DFT results

## MgHgBr4, 2D sheet
HSE03 results
calculated band gap: 3.0 eV

## Ag2CdGeSe4 (Aem2, no. 39)
PBEsol results
volume: 26 Å³/atom

## PdNb2S3Se3, 2D sheet, in-plane εxx = εyy = +2.4%
PBEsol results
remark: doubtful
work function: 5.5 eV

## fluorite-type chromium(IV) oxide
LAK results
remark: doubtful: it includes the strain energy of another functional's geometry
formation energy: -1.9 eV/atom
experiment: CrO2 (P42/mnm): formation enthalpy -139.4 kcal/mol (298 K)

## dipotassium triselenide (Cmc2_1, no. 36), biaxially strained by -3% in the (010) plane
PBE+D3(BJ) results
lowest optical phonon at the zone centre (negative if imaginary): 53.80 cm⁻¹

## GeSi11 (Pmm2, no. 25)
LDA results
volume: 20 Å³/atom

## CoPtAgAl (P4mm, no. 99)
SCAN results
remark: doubtful: it includes the strain energy of another functional's geometry
formation energy: -0.2 eV/atom

## rhodium(IV) oxide, 2D sheet
PBE results
density of states within about 0.2 eV of the Fermi level: 0.956 states/eV per atom

## ZrAl3-type Pd3Tl, biaxially strained by +1% in the (110) plane
MS2 results
remark: doubtful
density of states within about 0.2 eV of the Fermi level: 0.382 states/eV per atom

## B5AlN6 (P3m1, no. 156)
HSE06+D3(BJ)-ATM results
calculated smallest direct gap: 6.029 eV

## WMoO4 (P-6m2, no. 187), +1% [1-100] uniaxial strain, lateral dimensions fixed
PBE+D3(BJ) results
mean distance to the nearest neighbour: 2.040 Å
shortest distance from O to its first shell of neighbours: 2.036 Å
longest distance from O to its first shell of neighbours: 2.053 Å

## CsTlBr3 (Pm-3m), -3% uniaxial strain along [110]
PBE results
density: 4.769 g/cm³
mean distance to the nearest neighbour: 3.147 Å
shortest distance from Cs to its first shell of neighbours: 4.029 Å
longest distance from Cs to its first shell of neighbours: 4.222 Å
mean transverse strain: 1.082 %

## WHfSe2Te2 (P-6m2), on the lattice of WMoSe2Te2
r²SCAN+D3(BJ) results
mean distance to the nearest neighbour: 2.697 Å
mean distance from the Hf site to its 6 nearest neighbours: 2.842 Å

## Tl4Ga4SSe7 (Pm, no. 6), biaxially strained by +3% in the (001) plane
rev-vdW-DF2 results
longest distance from S to its first shell of neighbours: 2.638 Å
strain normal to the (001) plane: -2.496 %

## AgIn (P4mm, no. 99), Cmm2 symmetry before relaxation
PBE results
volume: 22 Å³/atom

## YAlO3 (R-3)
PET-OMAD-S (machine-learned potential) results
volume: 11 Å³/atom
experiment: YAlO3 (P63/mmc): volume 12.34 Å³/atom (diffraction)